First-principles data

Task: estimate the r2SCAN result for monoclinic Ge₃HfO₈ [C2/m, #12] (remark: without LO-TO splitting).
Answer: highest phonon wavenumber at q = 0 (without LO–TO splitting) 836 cm⁻¹

Task: estimate the SevenNet-0 (machine-learned potential) result for cubic InOSr₃ [Pm3̄m, #221] (using the Ba₃InO cell parameters) (remark: without LO-TO splitting).
Answer: highest phonon wavenumber at q = 0 (without LO–TO splitting) 144 cm⁻¹

Q: What does PBEsol give for bixbyite In₂O₃ [Ia3̄, #206] (biaxial ε_∥ = -1.2%, (001) plane) (remark: without LO-TO splitting)?
A: The highest phonon wavenumber at q = 0 (without LO–TO splitting) is 611 cm⁻¹.
When In2O3 (Ia-3) is measured, the highest zone-centre phonon is 636 cm⁻¹ (at 10 K, by Raman spectroscopy, on a single crystal).

Task: estimate the PBEsol result for KSbSe2 [R-3m] (remark: without LO-TO splitting).
Answer: highest phonon wavenumber at q = 0 (without LO–TO splitting) 182 cm⁻¹